Calculations on a lanthanum sulfofluoride(11$\bar{2}$0) slab (P$\bar{6}$m2) (d$_{slab}$ = 4.1 Å) with vdW-DF-cx yield a theoretical E$_{gap}$ of 1.8 eV. Experimentally, bulk LaSF (P4/nmm) has a band gap of 2.71 eV (powder, diffuse reflectance).
With HSEsol, we obtain for the scandium indium sulfide ScInS$_{3}$ (P2$_{1}$/m) a theoretical E$_{gap}$ of 2.7 eV.
With HSE06, we obtain for a neutral Ag vacancy defect (VAg) (site 2 of 2) in Ag$_{2}$HgGeTe$_{4}$ (I$\bar{4}$) (32-atom cell, chemical potentials of the pure elements) a defect formation energy of 1.1 eV.
With SevenNet-l3i5 (machine-learned potential), we obtain for ordered CsCaP$_{0.5}$As$_{0.5}$ (P4mm) a C$_{44}$ of 5.63 GPa and a VRH Poisson's ratio of 0.277.
Calculations on CdAlSbTe (R3m) with HSE06 yield a theoretical largest gap near E$_{F}$ of 1.670 eV and a theoretical highest occupied to lowest unoccupied eigenvalue gap of 1.670 eV.
With r²SCAN, we obtain for SrCaRhAgN (Pmmm) a mean atomic volume of 21 Å3/atom.
Calculations on a 2D slab of Sn$_{2}$InSbSe$_{5}$ (Cmc2$_{1}$) (1-layer) with LDA yield an E$_{vac}$ − E$_{CBM}$ of 4.0 eV.
With HSE06, we obtain for a (010)-oriented surface of nickel tin antimonide Ni$_{3}$Sn$_{2}$Sb$_{2}$ (Cm) (d$_{slab}$ = 10.1 Å) a D(E) averaged from about 0.2 eV below to about 0.2 eV above E$_{F}$ of 0.375 states/eV per atom.